Ga2InN3 (Cm), -3% uniaxial strain along [010], other dimensions held; HSE06@PBE; calculated minimum direct band gap: 1.775 eV
Al2AsSb (F-43m); DFT-PBEsol; density: 3.995 g/cm^3; mean distance to the closest neighbouring atom: 2.529 Å; cell parameter a: 11.86 Å
InGaSe2 (Cm); r2SCAN+rVV10; calculated minimum direct band gap: 0.745 eV
FeN (Fm-3m); DFT-r2SCAN (remark: not the ground state; doubtful); magnetic moment: 1.67 μ_B/atom
PtS7SeSn3 (R3m); HSE06@PBE; calculated band-gap energy: 1.46 eV
tetragonal OPb; DFT (LDA); calculated minimum direct band gap: 2.114 eV; vs experiment: smallest direct gap 2.84 eV (300 K, optical absorption)
As2In2ScTa (F222); DFT-PBEsol; density: 8.913 g/cm^3; mean distance to the closest neighbouring atom: 2.787 Å; cell parameter a: 5.310 Å; unit cell dimension b: 9.106 Å; c-axis lattice parameter: 9.330 Å; ⟨d⟩ from the In site to its 10 NNs: 2.945 Å
CoMoNiSi6 (I4mm), +3% biaxial strain in the (001) plane; PET-OMAD-S (machine-learned potential); average volume per atom: 14.0 Å3/atom
SrCaAsBr (P4/mmm); DFT-PBE; lowest zone-centre optic mode frequency (negative when imaginary): 54.50 1/cm
Cl3P (R-3), at 1 GPa; DFT (LDA) (remark: doubtful: it relaxed to a cell whose proportions differ from the given one's by over 8%); average volume per atom: 23.5 Å3/atom
Ba3BiNaO6 (R-3c); DFT (LDA); CBM effective mass: 0.50 m0
CO6Si2 (C222); SevenNet-l3i5 (machine-learned potential); lowest zone-centre optic mode frequency (negative when imaginary): -132.8 1/cm
O10Ta3V (Amm2), +0.8% biaxial strain in the (001) plane; DFT-r2SCAN (remark: doubtful); CBM effective mass: 1.49 m0
AsB3Ga3N5 (Cm), +2.4% uniaxial strain along [100]; DFT-PBEsol; strain energy E_s: 2.287 meV per atom; σ (uniaxial, tension positive): 2.943 GPa
Sb2S3 (C2/m), +3% biaxial strain in the (001) plane, other dimensions held; r2SCAN+D3(BJ) (remark: doubtful); average ε_∞: 8.745; mean long-wavelength refractive index: 2.957; vs experiment: unstrained Sb2S3 (Pnma): electronic permittivity 9.5 (along c, 320 K, infrared reflectance); unstrained Sb2S3 (amorphous): refractive index 3.148 (at 633 nm, ellipsometry)
CdS6Zn5 (Cm), +2.4% biaxial strain in the (100) plane; DFT-PBE; average volume per atom: 21.7 Å3/atom